indium nitride (InN), at a pressure of 6 GPa
functional: GFN1-xTB (tight binding)
atomic volume: 16 Å³/atom
observed: InN (P63mc) at ambient pressure: volume = 15.39 Å³/atom (diffraction)

potassium fluoride (KF) (Fm-3m, cubic), at a pressure of 9 GPa
functional: PET-OMAD-S (machine-learned potential)
atomic volume: 16 Å³/atom
observed: KF (Fm-3m) at ambient pressure: volume = 19.11 Å³/atom (diffraction)

antifluorite Li2Se (Fm-3m), -0.8% uniaxial strain along [001]
functional: DFT-PBE
atomic volume: 18 Å³/atom
observed: unstrained Li2Se (Fm-3m): volume = 18.05 Å³/atom (diffraction)

B2NAs (P-4m2, tetragonal), +2% (001) biaxial strain
functional: DFT (LDA)
atomic volume: 10 Å³/atom

Ruddlesden-Popper strontium orthotitanate (I4/mmm, tetragonal), -1% [001] uniaxial strain
functional: PET-MAD-S 1.6 (machine-learned potential)
atomic volume: 14 Å³/atom
observed: unstrained Sr2TiO4 (I4/mmm): volume = 13.58 Å³/atom (diffraction)

layered alpha-lithium aluminate
functional: PBE+D3
atomic volume: 8 Å³/atom
observed: LiAlO2 (P41212): volume = 10.52 Å³/atom (diffraction)

rock-salt lead sulfide
functional: DFT (LDA)
atomic volume: 25 Å³/atom
observed: volume = 25.91 Å³/atom (150 K, diffraction)

BeZnSeTe (P3m1), -1.5% biaxial strain in the (0001) plane
functional: PET-MAD-S 1.6 (machine-learned potential)
atomic volume: 22 Å³/atom